First-principles data

crystal  symmetry  system  functional  remark  result  lab value
Sc2ZrIn  P4/mmm  -  r2SCAN  -  E$_{form}$ -0.31 eV/atom  -
Ta3Zr3CN2  P3m1  -  HSE06  -  E$_{form}$ -1.01 eV/atom  -
cubic AlB$_3$N$_4$  P$\bar{4}$3m, #215  -3% uniaxial strain along [111]  r2SCAN  -  lattice constant a 3.797 Å; density 3.504 g cm⁻³; mean nearest-neighbor separation 1.602 Å; minimum distance from N to its nearest neighbors 1.574 Å; longest N–neighbour distance in the first coordination sphere 1.768 Å; average Poisson strain 0.457 %  -
trigonal SnCo$_2$Ge$_2$  P$\bar{3}$m1, #164  -  r2SCAN  -  c-axis resistivity scaling figure of merit (ρ$_{0λ}$) 13.22 10⁻¹⁶ Ω m²  -
trigonal Sc$_3$Te$_2$Se  P$\bar{3}$m1, #164  -1.5% uniaxial strain along [0001]  MACE-MPA-0 (machine-learned potential)  -  lowest zone-center optical phonon frequency (negative if imaginary) 82.27 cm^-1  -
monoclinic KSbS$_2$  C2/c, #15  -1.5% uniaxial strain along [010]  PBEsol  -  lowest zone-center optical phonon frequency (negative if imaginary) 54.38 cm^-1; average lattice thermal conductivity at 300 K 1.370 W/(m K); mean phonon thermal conductivity κ$_{ph}$ at 300 K, excluding phonon-isotope scattering 1.374 W/(m K)  unstrained KSbS2 (C2/c): thermal conductivity 1.58 W/(m K) (300 K)
CdZn3Te4  P-4m2  +1.6% biaxial strain in the (001) plane, other dimensions held  PBEsol  -  E$_{strained}$ − E$_{unstrained}$ 4.692 meV atom⁻¹; direction-averaged in-plane stress σ$_{ip}$ (positive for tension) 1.543 GPa  -
tetragonal NiMgSi  P4/nmm, #129  -  PET-OMAD-S (machine-learned potential)  -  C$_{44}$ 34.87 GPa; ν$_{VRH}$ 0.323; longitudinal wave speed c$_L$ in a polycrystal 5.751 km/s; transverse acoustic velocity v$_T$ in polycrystalline form 2.942 km/s; Debye temperature Θ$_D$ from the average sound velocity 399.0 K  -
monoclinic Tl$_2$NaKI$_4$  P2/m, #10  +3% uniaxial strain along [100]  LDA  -  mean atomic volume 38.0 Å³/atom  -
tetragonal Cu$_3$V$_2$  I4/mmm, #139  -  MACE-MPA-0 (machine-learned potential)  -  lowest zone-center optical phonon frequency (negative if imaginary) 98.17 cm^-1  -
tetragonal InLuP$_2$O$_8$  I$\bar{4}$m2, #119  -  PBEsol  -  transverse acoustic velocity v$_T$ in polycrystalline form 3.377 km/s; Debye temperature Θ$_D$ from the average sound velocity 501.3 K  -
monoclinic Bi$_4$Te$_4$SeS  P2/m, #10  -  HISS  -  computed minimum direct energy gap 0.887 eV  -
3R β-CuCNS  -  +2% uniaxial strain along [11-20], other dimensions held  r2SCAN  -  E$_{strained}$ − E$_{unstrained}$ 1.201 meV atom⁻¹; σ$_{uniaxial}$ (tensile > 0) 1.116 GPa  -
tetragonal PdNb  P4/nmm, #129  -  PET-OMat-S (machine-learned potential)  -  mean atomic volume 16.9 Å³/atom  -
trigonal Zn$_7$MgO$_8$  P3m1, #156  +3% biaxial strain in the (0001) plane, other dimensions held  HSE06  -  computed energy band gap 2.70 eV  -
ilmenite-type sodium manganese trichloride  -  +3% biaxial strain in the (11-20) plane  HSE06  -  lowest zone-center optical phonon frequency (negative if imaginary) 80.51 cm^-1  -
tetragonal Al$_4$GaN$_5$  I4/m, #87  at 8 GPa  DD-r2SCANH  -  computed minimum direct energy gap 6.229 eV  -
hexagonal VTi$_2$C$_2$Si  P6$_3$mc, #186  -  rSCAN  -  E$_{form}$ -0.86 eV/atom  -
cubic SnAgLu$_2$  Fm$\bar{3}$m, #225  -  PBEsol  -  C$_{44}$ 44.00 GPa; intraband plasma frequency ω$_p$ (isotropic average) 3.665 eV; directionally averaged resistivity–mean free path product 14.03 10⁻¹⁶ Ω m²; ν$_{VRH}$ 0.376  -
monoclinic YClI$_2$  C2/m, #12  -  HSE06+D3  -  mean atomic volume 42.2 Å³/atom  -
orthorhombic AlIn$_3$N$_3$As  Pmm2, #25  -  HSE06  -  mean atomic volume 16.8 Å³/atom  -
IrCuAl2  Cmme  -  PBEsol  doubtful  room-temperature resistivity 26.2 micro-ohm cm  -
rhombohedral SnK$_2$GeBr$_6$  R3, #146  -  LDA  -  orientationally averaged effective hole mass (harmonic average) 0.143 m0  -
rhombohedral ZnK4Sb2  R-3m, no. 166  under biaxial strain of +1% in the (10-10) plane  r2SCAN  without LO-TO splitting  maximum zone-center phonon frequency (no LO-TO splitting) 281 cm^-1  -
orthorhombic GaMg$_2$PN$_4$  Pmn2$_1$, #31  -1.6% biaxial strain in the (001) plane  PBEsol  -  static dielectric constant ε$_0$ 8.8  -
tetragonal silver aluminium selenide  P$\bar{4}$m2, #115  -  PBEsol  -  mean atomic volume 24.1 Å³/atom  AgAlSe2 (I-42d): volume 23.83 Å³/atom (diffraction)
B2PSb  R3m  +1.5% biaxial strain in the (11-20) plane  revTPSS  doubtful: the gap is so narrow that the bands may be crossed or inverted  computed energy band gap 0.14 eV  -
Hf3TaN4  Pmm2  +1.5% uniaxial strain along [100]  r2SCAN  -  average DOS within approximately ±0.2 eV of the Fermi level 0.306 states/eV per atom; E$_{strained}$ − E$_{unstrained}$ 4.003 meV atom⁻¹; σ$_{uniaxial}$ (tensile > 0) 7.423 GPa  -
monoclinic scandium dioxide  C2/m, #12  +1.5% uniaxial strain along [100]  MGGAC  -  computed energy band gap 4.21 eV  -
trigonal RhLiS$_2$  P$\bar{3}$m1, #164  +4.5% shear strain between [0001] and [1-100]  DD-r2SCANH+SOC  -  computed minimum direct energy gap 1.920 eV  -
C15 Co$_2$Nb  -  -  SG4  -  mean atomic volume 12.2 Å³/atom  volume 12.95 Å³/atom (diffraction)
monoclinic CaClBr  P2$_1$/m, #11  -  OFR2  -  computed energy band gap 5.17 eV  -